Simulation summary

At the HSE06 level, a sheet of Ni2Ga2S4BrCl3 (remark: doubtful: a missing or small moment may come from starting with too little spin, or none) shows a largest atomic spin magnetic moment of 0.000 Bohr magnetons. According to PBE, In2GaN3 (Cm) has a density of 6.509 g/cm3, an average nearest-neighbour interatomic distance of 2.056 Å, a lattice constant a of 12.76 Å, a b-axis length of 3.446 Å, a c-axis length of 8.199 Å and an angle β between the conventional lattice vectors a and c of 104.9 deg. At the LDA level, Cd substituting for Ga in InGaAsSb (R3m) (1 in 7) shows a lattice constant a of 4.243 Å, a c-axis length of 21.36 Å, a doped-site bond distance d<sub>avg</sub>, averaged over the 4 nearest neighbours of 2.673 Å and a ΔV<sub>atom</sub>/V<sub>atom</sub> of 0.205 %. According to PBE, ordered Mg<sub>0.5</sub>Zn<sub>0.5</sub>Al<sub>2</sub>O<sub>4</sub> (F-43m) (remark: doubtful) has a hole effective mass m<sub>h</sub>* harmonically averaged over directions of 1.058 mₑ. At the PBEsol level, the NbMoN<sub>2</sub>(11-20) surface (P-6m2) (8.8 Å thick) shows a work function of 4.17 eV. At the MACE-MPA-0 (machine-learned potential) level, the (10-10) surface of WN (P63mc) (7.5 Å film) shows a surface formation energy of 1.59 J m⁻². According to PBE, CuAgTl<sub>2</sub>Sn<sub>4</sub>P<sub>8</sub> (C2) (remark: doubtful: it includes the strain energy of another functional's geometry) has a mixing energy relative to CuTlSn<sub>2</sub>P<sub>4</sub> and AgTlSn<sub>2</sub>P<sub>4</sub> in the I-4 structure of 3.743 meV per atom. According to PBE, Hg<sub>3</sub>Zn<sub>3</sub>Se<sub>3</sub>TeS<sub>2</sub> (P31m) has a V/N of 26.6 Å3/atom. According to PBEsol, the (111) surface of Sc3Al (Pm-3m) (5.1 Å film) has an average nearest-neighbour interatomic distance of 2.932 Å, a vertical distance between the film's topmost and bottommost nuclei of 2.575 Å and a min. internuclear distance of 2.932 Å. At the PET-OMAD-S (machine-learned potential) level, ZrN (Immm) shows a V/N of 11.8 Å3/atom. Experiment gives ZrN (Fm-3m) a volume of 11.99 Å³/atom (diffraction). According to PET-MAD-S 1.6+D3(BJ) (machine-learned potential), Al<sub>3</sub>BN<sub>4</sub> (Cm) (remark: doubtful: the cell and its end members may not have kept one structure) has a mixing energy relative to BN and AlN in the P63mc structure of 242.5 meV per atom. At the r2SCAN level, a (100)-oriented slab of FeCo<sub>2</sub>Ni<sub>2</sub> (roughly 11 angstroms thick, using the ordered phase's crystallographic axes) shows a theoretical E<sub>g</sub> of 0.00 eV. According to HSE06, ZrSeF<sub>2</sub> (P4/mmm) has a theoretical largest eigenvalue gap in the neighborhood of the Fermi level of 1.380 eV and a theoretical occupied-unoccupied gap of 1.380 eV. At the PBE level, MnP-type PdSi (Pnma) shows a V/N of 15.0 Å3/atom. In experiments on it, the volume is 14.65 Å³/atom (diffraction). According to rev-vdW-DF2, a freestanding sheet of orthorhombic GeSe (3 layers thick) has an IP of 4.72 eV. Experiment gives GeSe (orthorhombic (GeS-type, Pnma)) an ionisation energy of 5.47 eV (photoemission). According to PBE, Gd<sub>8</sub>O<sub>8</sub>SeS<sub>3</sub> (P-3m1) has a formation energy per atom of -3.13 eV per atom. According to PBEsol+U, ordered Mg<sub>0.25</sub>Cd<sub>0.5</sub>Zn<sub>0.25</sub>Te<sub>0.5</sub>Se<sub>0.5</sub> (P1) (remark: doubtful: it includes the strain energy of another functional's geometry) has a mixing energy relative to MgCd<sub>2</sub>ZnTe<sub>4</sub> and MgCd<sub>2</sub>ZnSe<sub>4</sub> in the I-4 structure of 8.099 meV per atom. According to PBEsol, ordered Zn<sub>0.75</sub>Cd<sub>0.25</sub>Se (P-43m) has a formation energy per atom of -0.56 eV per atom. According to HSE06@PBE, the ordered LiGa<sub>0.5</sub>Al<sub>0.5</sub>O<sub>2</sub>(010) surface (C2/m) (7.1 Å thick) has an E<sub>vac</sub> − E<sub>CBM</sub> of 2.75 eV. According to PBEsol, the neutral Co self-interstitial in IrCoNiSi<sub>6</sub> (Imm2) (supercell of 36 atoms) has a displacement d<sub>max</sub> of the most displaced host atom of 0.123 Å. According to r2SCAN, the Ti<sub>2</sub>MoSi<sub>6</sub>(001) surface (C222) (6.5 Å thick) has a mean density of states in a window of roughly ±0.2 eV centred on E<sub>F</sub> of 0.792 states/eV per atom. At the PBEsol level, the ordered Zr<sub>0.5</sub>Ti<sub>0.5</sub>O<sub>2</sub>(110) surface (Pmc2<sub>1</sub>) (7.1 Å thick) shows a surface formation energy of 0.43 J m⁻². At the HSE06@PBE level, a Pd-for-Sn substitution (site 2 of 3) in HfSn<sub>3</sub>O<sub>8</sub> (Pmmm) (on 1 of 6 sublattice sites) shows a theoretical largest eigenvalue gap in the neighborhood of the Fermi level of 2.659 eV and a theoretical occupied-unoccupied gap of 2.659 eV. At the r2SCAN level, ordered Sn<sub>3</sub>Mg<sub>0.5</sub>Zn<sub>0.5</sub>O<sub>4</sub> (P1) shows an electron band mass of 0.51 mₑ.